Computed values

## orthorhombic MgSiN2 [#33]
DD-PBE0 results
calculated maximum gap around the Fermi energy: 6.257 eV
calculated electronic gap between occupied and empty levels: 6.257 eV
experiment: band gap = 5.6 eV (wurtzite-type superstructure, orthorhombic, powder, X-ray absorption and emission spectroscopy)

## tetragonal Ga2Al3N5 [#139], magnesium-on-aluminum substitution (Mg_Al) (site 1 of 2), 1 in 15
LDA results
calculated maximum gap around the Fermi energy: 1.928 eV
calculated electronic gap between occupied and empty levels: 0.000 eV
experiment: Ga2Al3N5 (alloy, P63mc): band gap = 5.0 eV (film, 10 K, band-edge photoluminescence peak)

## orthorhombic MgCdSSe [#26], antimony-on-selenium substitution (Sb_Se), 1 in 8
PBEsol results
remark: doubtful
calculated maximum gap around the Fermi energy: 0.709 eV

## tetragonal Be2STe [#122], nitrogen-on-sulfur substitution (N_S), 1 in 8
PBEsol results
calculated maximum gap around the Fermi energy: 1.884 eV
calculated electronic gap between occupied and empty levels: 0.000 eV

## chalcopyrite CuGaSe2
AM05 results
calculated maximum gap around the Fermi energy: 0.290 eV
calculated electronic gap between occupied and empty levels: 0.290 eV
experiment: band gap = 1.73 eV (chalcopyrite, low temperature)

## Cs2NiCl5 [I4mm], neutral Cl vacancy (site 2 of 2), 32-atom cell
HSE06 results
remark: doubtful
calculated maximum gap around the Fermi energy: 1.571 eV

## tetragonal CsSrF3 [#127], neutral fluorine vacancy (V_F) (2-fold site), 30-atom cell
HSE06 results
calculated maximum gap around the Fermi energy: 6.232 eV
calculated electronic gap between occupied and empty levels: 1.181 eV
total spin moment per cell: 1 μ_B
maximum site-projected spin moment: 0.027 μ_B

## RbLaSe2 [R-3m], Br substituting for Se, 6.25% Br
PBEsol results
calculated maximum gap around the Fermi energy: 2.000 eV
calculated electronic gap between occupied and empty levels: 0.000 eV